Compound & Space group & Case & Method & Remark & Result & observed \\
\hline
WS2 & P63/mmc & +1% biaxial strain in the (0001) plane & PET-OMat-S+D3(BJ) (machine-learned potential) & - & strain energy 2.943 meV/atom; mean in-plane stress (negative in compression) 2.634 GPa & - \\
tetragonal palladium oxide & P4$_{2}$/mmc, No. 131 & - & DFT (LDA) & - & lowest optical phonon frequency at Γ (imaginary shown as negative) 162.0 cm⁻¹ & - \\
Hf2PtNiSn2 & R3m & -0.75% biaxial strain in the (0001) plane & MACE-MPA-0 (machine-learned potential) & - & strain energy 1.749 meV/atom; mean in-plane stress (negative in compression) -1.858 GPa & - \\
Pt$_{4}$Se$_{7}$Te & Cm, No. 8 & - & optB88-vdW & doubtful: it relaxed to a cell whose proportions differ from the given one's by over 8% & enthalpy of formation -0.4 eV per atom & - \\
ScAlN$_{2}$ & P4/mmm, No. 123 & +2.4% biaxial strain in the (100) plane & DFT-PBEsol & - & theoretical min. direct gap 0.506 eV & - \\
Ta$_{3}$N$_{5}$ (tantalum(V) nitride) & Imm2, No. 44 & +3% biaxial strain in the (001) plane & DFT-r2SCAN & doubtful & strain energy 32.87 meV/atom & - \\
InGaBSb$_{3}$ & P3m1, No. 156 & - & PET-OMAD-S (machine-learned potential) & - & lowest optical phonon frequency at Γ (imaginary shown as negative) 20.36 cm⁻¹ & - \\
cubic calcium zirconate & Pm$\bar{3}$m, No. 221 & at 3 GPa & PBE0@PBE & - & theoretical min. direct gap 6.364 eV & - \\
HfZrO$_{4}$ (HZO) & P$\bar{4}$m2, No. 115 & -1% uniaxial strain along [001] & PET-OMAD-S (machine-learned potential) & - & average volume per atom 11 A^3/atom & - \\
CrRuO₃ & R3c & - & PET-OMat-S (machine-learned potential) & not the ground state & lowest optical phonon frequency at Γ (imaginary shown as negative) 159.2 cm⁻¹ & - \\
In$_{3}$AlP$_{3}$Sb & Amm2, No. 38 & - & DFT-PBE & - & G$_{Hill}$ 29.99 GPa; aggregate Young's modulus Y (VRH) 76.32 GPa; ν (Hill average) 0.272; empirically predicted hardness H$_{V}$ 4.529 GPa; polycrystalline longitudinal elastic wave velocity v$_{l}$ 4.632 km s⁻¹ & - \\
In2O2Te & I4/mmm & on the lattice of Bi2O2Te & DFT-PBE & - & electronic DOS in a window of about ±0.2 eV centered on the Fermi energy 0.395 states/eV per atom & - \\
Sn3GeO8 & Pmm2 & - & DFT-PBE & - & average volume per atom 12 A^3/atom & - \\
CdAl$_{2}$Bi$_{2}$ & Cmmm, No. 65 & - & vdW-DF2 & doubtful: it includes the strain energy of another functional's geometry & enthalpy of formation 0.3 eV per atom & - \\
GeSi$_{11}$ & Cm, No. 8 & -2.4% biaxial strain in the (001) plane, other dimensions held & Tersoff (force field) & - & strain energy 17.27 meV/atom; mean in-plane stress (negative in compression) -5.979 GPa & - \\
cubic indium phosphide & F$\bar{4}$3m, No. 216 & - & PBE0@PBE & - & theoretical energy band gap 1.9 eV & band gap 1.34 eV (zincblende, 300 K, direct) \\
Mo$_{2}$SSe$_{3}$ & P$\bar{6}$m2, No. 187 & -1.5% biaxial strain in the (0001) plane & DFT-PBEsol & - & harmonic average of the effective mass of holes over crystal directions 1.276 m0 & - \\
gamma titanium aluminide & - & +1% uniaxial strain along [100] & EAM (force field) & - & lowest optical phonon frequency at Γ (imaginary shown as negative) 272.0 cm⁻¹ & - \\
ZrTiGe$_{2}$ & Pmma, No. 51 & +2% biaxial strain in the (001) plane & SCAN & - & electronic DOS in a window of about ±0.4 eV centered on the Fermi energy 0.489 states/eV per atom & - \\
LaRu$_{3}$SiSb & P$\bar{6}$m2, No. 187 & +1.6% uniaxial strain along [1-100], other dimensions held & DFT-PBEsol & - & electronic DOS in a window of about ±0.2 eV centered on the Fermi energy 0.821 states/eV per atom; strain energy 3.124 meV/atom; uniaxial stress (tension positive) 3.544 GPa & - \\
TiO$_{2}$ (titanium dioxide) & P4$_{2}$/nmc, No. 137 & on the lattice of HfO2 & mBJ & - & m$_{e}$* 1.05 m0 & unstrained TiO2 (anatase, I41/amd): electron mass 1 m_e (approximate) \\
Mo$_{2}$Co & Fm$\bar{3}$m, No. 225 & at 2.5 GPa & DFT (LDA) & not the ground state; doubtful & net spin moment 0.0 Bohr magnetons per atom & - \\
ε-Cu3Sn & Pmmn & - & DFT-PBEsol & - & average volume per atom 14 A^3/atom & volume 14.05 Å³/atom (diffraction) \\
NiO (nickel oxide) & - & atomically thin sheet & DFT-PBEsol & - & electronic DOS in a window of about ±0.2 eV centered on the Fermi energy 0.703 states/eV per atom; spin polarization around the Fermi energy -37.24 %; max. atomic spin moment m$_{s}$ 0.846 Bohr magnetons & - \\
W$_{2}$MoS$_{6}$ & - & atomically thin sheet, +0.5% biaxial strain in its plane & rVV10 & - & theoretical energy band gap 1.8 eV & - \\
BC8 tin & - & - & DFT-PBEsol & - & electronic DOS in a window of about ±0.2 eV centered on the Fermi energy 0.267 states/eV per atom; energy relative to the diamond cubic phase 57.25 meV/atom & - \\
Ca3Ga & Fm-3m & - & DFT (LDA) & - & electronic DOS in a window of about ±0.2 eV centered on the Fermi energy 0.726 states/eV per atom; Fermi-surface average of v$_{F}$ 3.587 10⁵ m/s & - \\
CdRh$_{2}$O$_{4}$ & I4$_{1}$/amd, No. 141 & on the lattice of MgRh2O4 & LAK & - & theoretical min. direct gap 1.651 eV & - \\
BaPbSn2O6 & Amm2 & +0.5% biaxial strain in the (001) plane & PET-OMAD-S+D3(BJ) (machine-learned potential) & - & strain energy 0.639 meV/atom; mean in-plane stress (negative in compression) 1.479 GPa & - \\
BaSrTi$_{2}$O$_{6}$ (BST50) & I4mm, No. 107 & +2% uniaxial strain along [100] & DFT-PBEsol & - & strain energy 3.970 meV/atom; uniaxial stress (tension positive) 5.331 GPa & - \\
MgLa2TiO6 & P4/mmm & - & DFT-PBEsol & - & unit-cell parameter a 3.882 angstrom; unit-cell parameter c 7.832 angstrom; mass per unit volume 6.275 g cm⁻³; avg. NN distance r$_{NN}$ 2.065 angstrom & - \\
AuScGa$_{2}$ & Fm$\bar{3}$m, No. 225 & - & MS2 & - & theoretical energy band gap 0.0 eV & - \\